First-principles data

| Formula | Space group | Method | Result | lab value |
|---|---|---|---|---|
| Ti2AlN | P4/nmm | r2SCAN | shear modulus μ 93 GPa; Young's modulus E 233 GPa | Ti2AlN (211 MAX phase, P63/mmc): Young's modulus 285 GPa; Ti2AlN (P63/mmc): shear modulus 112 GPa (ultrasonic pulse echo) |
| CsK2LuNb2O8 | P-3 | G0W0@r²SCAN (with r²SCAN's spin-orbit coupling added) | smallest direct bandgap in single-shot GW (G₀W₀) with spin–orbit effects 6.88 eV; calculated G0W0+SOC direct–fundamental gap difference 0.04 eV | - |
| Fm-3m Au(100) on Pm-3m BaSnO3(100) | - | r²SCAN+rVV10 | d_min (film–substrate) 2.60 Å; interface dipole potential step ΔV 0.261 eV | - |
| SiC2N4(110) covered by RbCl(110), coincidence cell 2 | - | r²SCAN+rVV10 | work per unit area to separate the interface into two free surfaces 0.338 J/m2; d_min (film–substrate) 2.20 Å; interface dipole potential step ΔV -1.56 eV | - |
| P63/mmc MoTe2(0001) on P42/mmc PtS(100) | - | r²SCAN+rVV10 | work per unit area to separate the interface into two free surfaces 0.943 J/m2; d_min (film–substrate) 2.66 Å; interface dipole potential step ΔV -0.794 eV | - |
| BaPdS2(010) covered by CaF2(111) | - | r²SCAN+rVV10 | work per unit area to separate the interface into two free surfaces 0.409 J/m2; d_min (film–substrate) 2.54 Å; interface dipole potential step ΔV 0.312 eV | - |
| Si0.09375Ge0.90625/Si0.3125Ge0.6875 on Si0.375Ge0.625(001) | - | HSE06 with spin–orbit coupling | conduction band offset ΔEc (positive if lower in Si0.09375Ge0.90625) -0.0873 eV; valence band offset ΔEv (positive if lower in Si0.3125Ge0.6875) 0.229 eV; calculated bandgap of Si0.09375Ge0.90625 0.802 eV; calculated bandgap of Si0.3125Ge0.6875 0.944 eV | - |
| Fm-3m SrF2(110) on Fm-3m Na2Te(110) | - | r²SCAN+rVV10 | work per unit area to separate the interface into two free surfaces 0.430 J/m2; d_min (film–substrate) 2.17 Å; interface dipole potential step ΔV -1.47 eV | - |